Simulation summary

Ti3Si4C7 (R3m, No. 160) (under 4.5 GPa pressure) was studied in HSE, where its calculated band gap equals 1.52 eV.
Within r2SCAN+rVV10, Rh5Ag2 (I4/mmm, No. 139) is found to have a volume of 14.5 Å³ per atom.
Within PBEsol+DMFT, Ni4Rh3PdAs2P2 (Amm2, No. 38) is found to have a calculated band gap of 0.00 eV.
Within HSE, CdMgSeTe (Pmn21) is found to have a calculated smallest direct gap of 1.957 eV and a hole mass (harmonic mean over directions) of 0.493 m_e.
Within SOGGA, strontium hexafluorogermanate (SrGeF6) (R-3m, No. 166) is found to have an elastic constant C13 of 37.92 GPa, an elastic constant C33 of 141.1 GPa, an elastic constant C44 of 26.33 GPa, a Poisson's ratio (Hill average) of 0.340, a longitudinal speed of sound in a polycrystal of 4.523 km/s and a transverse speed of sound in a polycrystal of 2.227 km/s.
Cd3Zr (Pm-3m, No. 221) was studied in r²SCAN, where its volume equals 21.2 Å³ per atom. In experiments on Cd3Zr (P4/mmm), the volume is 20.99 Å³/atom (diffraction).
PbNiNa2O4 (P2/m, No. 10) was studied in HSE, where its electron effective mass equals 0.36 electron masses.
SnCu3O4 (Pc) was studied in GGA-PBEsol, where its lattice constant a equals 5.494 Å, its lattice constant b equals 6.345 Å, its lattice constant c equals 5.907 Å, its density equals 6.395 g/cm³, its mean distance to the nearest neighbour equals 1.943 Å and its β of the conventional cell equals 109.7 °.
Within GGA-PBEsol, Cr4Zn2CS (P-3m1) (remark: not the ground state) is found to have a density of 6.882 g/cm³, a mean distance to the nearest neighbour of 2.240 Å, a lattice constant a of 2.778 Å, a lattice constant c of 13.82 Å and a mean distance from the S site to its 6 nearest neighbours of 2.300 Å.
LuSbO4 (I4_1/a, No. 88) was studied in GGA-PBEsol (remark: without LO-TO splitting), where its highest zone-center phonon equals 711 cm⁻¹.
Within rev-vdW-DF2, Fe3Ni4Co (I4/mmm, No. 139) (constrained to the CoPt4Fe3 lattice) (remark: doubtful) is found to have a magnetic moment of 1.60 μB per atom.
TaMo2VTe8 (P3m1, No. 156) was studied in DFT-LDA, where its density of states within about 0.4 eV of the Fermi level equals 0.435 states/eV per atom, its spin polarisation near the Fermi level equals -4.26 % and its largest spin moment on one atom equals 0.757 μB.